SnGaF5 (C2/c), Bi-for-Sn substitution, 1 of 4 replaced
functional: DFT (r2SCAN)
calculated max. energy gap near EF: 1.880 eV
calculated gap between the highest occupied and lowest unoccupied levels: 1.008 eV

Ga2AlN3 (Pm), neutral missing Ga atom (site 1 of 4), 48-atom supercell
functional: hybrid DFT (HSE06)
calculated max. energy gap near EF: 1.462 eV
calculated gap between the highest occupied and lowest unoccupied levels: 0.870 eV
total spin moment ms of the cell: 3 μ_B
max. atomic spin moment ms: 0.625 μ_B
experiment: Ga2AlN3 (alloy, P63mc): band gap 4.09 eV (film, photoluminescence peak)

Mg2Pt2ZnIn (P-4m2)
functional: vdW-DF-cx
remark: doubtful: it includes the strain energy of another functional's geometry
mixing energy relative to MgPtIn and MgPtZn in the F-43m structure: 21.30 meV atom⁻¹

Ti3RuPd4 (P4/mmm), neutral Ti-on-Ru antisite, 32-atom supercell
functional: SOGGA
average DOS within approximately ±0.4 eV of the Fermi level: 0.723 states/eV per atom

Rh2O3 (Pbcn), P substituting for O (site 1 of 2), 1 in 24
functional: r2SCAN0
remark: doubtful: the run may have ended in a false, metastable or unconverged electronic or spin state
calculated max. energy gap near EF: 1.704 eV
calculated gap between the highest occupied and lowest unoccupied levels: 0.000 eV
experiment: undoped Rh2O3 (I, R-3c): band gap 1.4 eV

Al6P5Sb (C2), (100) facet, film thickness 11.8 Å
functional: HISS
remark: doubtful: it includes the strain energy of another functional's geometry
surface energy: 1.04 J m-2

Ta4MoS3Se7 (R3m)
functional: r2SCAN+D3(BJ)
a: 3.381 Å
unit cell dimension c: 94.89 Å

Mn2Ag2AlS6, (010) film, about 10 Å thick (on the ordered crystal's own axes)
functional: WC
average DOS within approximately ±0.2 eV of the Fermi level: 0.480 states/eV per atom
spin polarisation near the Fermi level: -17.14 %
max. atomic spin moment ms: 3.133 μ_B